Calculated properties

Mg₂AlBiO₆ [#146]; DFT (r2SCAN); E_form -2.34 eV atom⁻¹
MgAu₂Se₄ [#88]; DFT (PBEsol); E_form -0.38 eV atom⁻¹
CsKLi₂Te₂ [#164]; vdW-DF; E_form -1.21 eV atom⁻¹
ScCu₄In [#216]; DFT (PBEsol); E_form -0.30 eV atom⁻¹
FePb₂ [#69]; PET-OMat-S (machine-learned potential); E_form 0.31 eV atom⁻¹
L10 PdCu [#123]; PET-OMAD-S (machine-learned potential); E_form -0.11 eV atom⁻¹; vs experimental value: PdCu (Pm-3m): formation enthalpy = -25.3 kJ/mol
Mg₄Nb₂PdAu₅ [#139]; PET-OMat-S (machine-learned potential); E_form -0.44 eV atom⁻¹
Ga₄BP₄Sb [#160]; OFR2; E_form -0.15 eV atom⁻¹
In₃Ga₂P₅ [#44]; DFT (r2SCAN); E_form -0.42 eV atom⁻¹
Zr₂RuHg [#123]; DFT (PBEsol); E_form -0.43 eV atom⁻¹
MgGeSbAsO₈ [#8]; DFT (r2SCAN); E_form -1.66 eV atom⁻¹
TiNiSi₄ [#166]; hybrid DFT (HSE06) (remark: doubtful: it includes the strain energy of another functional's geometry); E_form -0.35 eV atom⁻¹